First-principles data

Within HSE06@PBE, WSSe in R3m is found to have a calculated smallest direct gap of 2.390 eV. As measured, WSSe (alloy, P63/mmc) has an optical gap of 1.77 eV (1 layer, micro-photoluminescence peak).
Within PBE0@PBE, ZrSn3Se8 in P-3m1 (-1.5% biaxial strain in the (0001) plane) is found to have a calculated smallest direct gap of 2.055 eV.
Cu2ZnSnS3Se in P1 was studied in PBE0, where its calculated smallest direct gap equals 1.877 eV.
Within HSE06@PBE, ordered Ge0.5Si0.5O2 in P2_1/c (+0.5% uniaxial strain along [100]) is found to have a calculated smallest direct gap of 4.686 eV.